First-principles data

[r²SCAN] IrCu2Ga7 (P4/mnc), (101) surface: work function = 4.52 eV
[r²SCAN] Nb6Cu7 (R-3m): site magnetic moment (max.) = 0.67 Bohr magnetons, μ0M = 0.14 T, absolute DOS spin polarization at EF = 3 %, E(lowest non-FM order) − E(FM) = 33 meV per magnetic atom
[HSEsol] Cu2BeSiTe4 (I-4): formation energy = -0.28 eV per atom
[r²SCAN] uranium plutonium oxide (UPu₆O₁₂) (R3̄, no. 148): magnetization M = 1.58 μB/atom
[Meep, on r2SCAN] dihafnium sulfide (Hf₂S) (P6₃/mmc, no. 194): wire-grid polarisation extinction ratio for 365 nm light = 21.2 dB, TM transmittance of the wire-grid polarizer at 365 nm = 66 %
[HSE06+D3] As2OS2 (P4/nmm): computed bandgap energy = 0.00 eV
[HSE06] spinel CuInSnS₄ (Imma, no. 74): computed smallest direct gap = 1.49 eV; vs measured: CuInSnS4 (I-4): band gap 1.4 eV (nanostructure, UV-vis absorption)
[r²SCAN] Ag-Al compound Ag₅Al₃ (C2/m, no. 12), (101) surface plane: work function = 4.51 eV
[r²SCAN] K2SrP4O12 (I-4): B0 = 29 GPa
[r²SCAN] Ti2ON (P4/mmm): mass density = 5.44 g/cm3, formation energy with respect to competing phases = 129 meV atom⁻¹, density of states at the Fermi energy = 0.54 per eV per atom
[the bands' velocities (r2SCAN, with PBEsol's spin-orbit correction)] CaCu2Au4 (I4/mmm): plasma energy ħω_p (r2SCAN) = 5.51 eV
[r²SCAN] Mn12Ge5 (I4/m), wavelength: 633, thickness: 10: colour coordinate b* = 6, chroma = 6, fraction of incident solar radiation absorbed by a flat surface = 48 %, luminous transmittance in daylight (10 nm film) = 27 %, bandwidth of hyperbolic dispersion = 0.00 eV, difference in %R between polarizations (λ = 633 nm) = 7 points